We ran AM05 on Ag3As11 (Cm) ((001) plane strained biaxially by +2%) and found that its theoretical lowest direct band-gap energy E_dir is 0.745 eV. When antifluorite K2S is calculated with GW (G0W0 from LDA), the theoretical lowest direct band-gap energy E_dir is 4.318 eV. We ran HSE06 on Sc4TiO8 (C2/m) and found that its theoretical lowest direct band-gap energy E_dir is 4.649 eV. We ran LDA on BaAu2SiTe3Se (P1) (-1.6% uniaxial strain along [100]) and found that its theoretical lowest direct band-gap energy E_dir is 0.740 eV. As measured, In2Ge2O7 (C2/m) has a band gap of 4.43 eV. We ran B3LYP+SOC on thortveitite-type In2Ge2O7 (C2/m) and found that its theoretical lowest direct band-gap energy E_dir is 4.117 eV. We ran r2SCAN on ordered Ba0.75Sr0.25O (Pm-3m) (shear strain of +3% between the [110] and [001] directions) and found that its theoretical lowest direct band-gap energy E_dir is 2.495 eV. We ran HSE06@PBE on rock-salt CsF ((001) plane strained biaxially by +0.75%) and found that its theoretical lowest direct band-gap energy E_dir is 7.697 eV. In experiments on unstrained AlSb (zincblende, F-43m), the smallest direct gap is 2.22 eV (298 K, electroreflectance). We ran TASK on wurtzite AlSb (P63mc) ((0001) plane strained biaxially by -2.25%) and found that its theoretical lowest direct band-gap energy E_dir is 2.519 eV. We ran HSE06 on BeAg2Br4 (I-42m) and found that its theoretical lowest direct band-gap energy E_dir is 3.841 eV. We ran r²SCAN+D3(BJ) on NaKAuP (Ama2) and found that its theoretical lowest direct band-gap energy E_dir is 1.194 eV. When BaAs2Bi (C2/m) is calculated with SCAN, the theoretical lowest direct band-gap energy E_dir is 0.692 eV. We ran HSE06 on SrIn2PbCl6 (R3) and found that its theoretical lowest direct band-gap energy E_dir is 4.135 eV. When InAl4Sb5 (R3m) is calculated with DD-PBE0, the theoretical lowest direct band-gap energy E_dir is 1.294 eV. When ordered In0.75Ga0.25N (I-42m) is calculated with HSEsol+SOC, the theoretical lowest direct band-gap energy E_dir is 0.870 eV. When ordered WSe1.5Te0.5 (P3m1) (+3% (0001) biaxial strain, out-of-plane dimension fixed) is calculated with optB88-vdW, the theoretical lowest direct band-gap energy E_dir is 0.673 eV. When BVO4 (I41/amd) is calculated with r2SCAN, the theoretical lowest direct band-gap energy E_dir is 1.390 eV. We ran GW (G0W0 from r²SCAN) on perovskite KZnF3 (Pm-3m) (+3% biaxial strain in the (001) plane) and found that its theoretical lowest direct band-gap energy E_dir is 9.232 eV. We ran PBEsol on HfNb3S6 (R-3) and found that its theoretical lowest direct band-gap energy E_dir is 0.310 eV. When MgCd2Zn3Se6 (Cm) is calculated with TASK, the theoretical lowest direct band-gap energy E_dir is 2.514 eV. We ran HSE06 on chalcopyrite ZnSnN2 (I-42d) and found that its theoretical lowest direct band-gap energy E_dir is 1.250 eV. When CdZn4Te5 (P3m1) (+1% biaxial strain in the (0001) plane) is calculated with PBEsol, the theoretical lowest direct band-gap energy E_dir is 0.877 eV. We ran LDA on Sc2Ga2AlAs5 (I-4m2) and found that its theoretical lowest direct band-gap energy E_dir is 0.673 eV. When CsSrF3 (R3c) (at the lattice parameters of CsBaF3) is calculated with LDA, the theoretical lowest direct band-gap energy E_dir is 5.422 eV. When ScAgS2 (P-421m) is calculated with HSE06, the theoretical lowest direct band-gap energy E_dir is 1.709 eV. When Ta3Mn3Ir3Al2Tl (Imm2) (-2.25% (001) biaxial strain, out-of-plane dimension fixed) is calculated with HSE06, the theoretical lowest direct band-gap energy E_dir is 1.451 eV, the E_strain is 27.54 meV atom⁻¹ and the mean biaxial stress (tension positive) is -14.14 GPa. When AlNbO4 (P2/c) ((100) plane strained biaxially by +1%) is calculated with HSE06, the theoretical lowest direct band-gap energy E_dir is 4.830 eV. When InGa6P7 (Imm2) ((001) plane strained biaxially by +2.4%) is calculated with PBEsol, the theoretical lowest direct band-gap energy E_dir is 1.207 eV. Experimentally, BP (F-43m) has a smallest direct gap of 4.25 eV (film, photo- and electroreflectance). When wurtzite BP (under uniaxial strain of +1.6% in the [11-20] direction) is calculated with LDA, the theoretical lowest direct band-gap energy E_dir is 2.516 eV. When ordered AlAs0.2Sb0.8 (Imm2) is calculated with DD-r²SCANH, the theoretical lowest direct band-gap energy E_dir is 1.648 eV. We ran GW (G0W0 from HSE06) on spinel CdAl2O4 (Fd-3m) (shear strain of +1.5% between the [110] and [001] directions) and found that its theoretical lowest direct band-gap energy E_dir is 5.275 eV. When Sc2PbTiO6 (R3) (+2.4% biaxial strain in the (0001) plane) is calculated with DD-r²SCANH, the theoretical lowest direct band-gap energy E_dir is 4.378 eV. We ran HSE06 on B2CS (I-42d) and found that its theoretical lowest direct band-gap energy E_dir is 2.237 eV and its hole effective mass mh* harmonically averaged over directions is 0.325 mₑ.